Simulation summary

CaBe2N2 (I4/mcm)
functional: r2SCAN, at 300 K with vibrations
r2SCAN volume at 300 K including vibrational effects: 10.66 A^3/atom
measured: volume = 10.64 Å³/atom (diffraction)

Mg2ScCr3S8 (R-3m)
functional: r2SCAN+rVV10, at 300 K with vibrations
r2SCAN volume at 300 K including vibrational effects: 19.50 A^3/atom

rock-salt SnTe (Fm-3m)
functional: r2SCAN+rVV10, at 300 K with vibrations
r2SCAN volume at 300 K including vibrational effects: 32.40 A^3/atom
measured: volume = 31.11 Å³/atom (diffraction)

MgHf3N4 (R-3m)
functional: r2SCAN, at 300 K with vibrations
r2SCAN volume at 300 K including vibrational effects: 11.51 A^3/atom

LiEuSn (P-6m2)
functional: r2SCAN, at 300 K with vibrations
r2SCAN volume at 300 K including vibrational effects: 26.97 A^3/atom

MgZn4S5 (P3m1)
functional: r2SCAN, at 300 K with vibrations
r2SCAN volume at 300 K including vibrational effects: 20.35 A^3/atom

CaSi2O5 (P-1)
functional: r2SCAN, at 300 K with vibrations
r2SCAN volume at 300 K including vibrational effects: 10.45 A^3/atom
measured: CaSi2O5 (C2/c): volume = 10.00 Å³/atom (diffraction)

Cu2Al3 (P-3m1)
functional: r2SCAN, at 300 K with vibrations
r2SCAN volume at 300 K including vibrational effects: 14.77 A^3/atom

LiNi4Zn8 (I4/mmm)
functional: r2SCAN, at 300 K with vibrations
r2SCAN volume at 300 K including vibrational effects: 13.60 A^3/atom

La2W3O12 (C2/c)
functional: r2SCAN, at 300 K with vibrations
r2SCAN volume at 300 K including vibrational effects: 15.34 A^3/atom

Lu2BeC2 (I4/mmm)
functional: r2SCAN, at 300 K with vibrations
r2SCAN volume at 300 K including vibrational effects: 14.27 A^3/atom

CaCu2O4 (I41/a)
functional: r2SCAN, at 300 K with vibrations
r2SCAN volume at 300 K including vibrational effects: 11.06 A^3/atom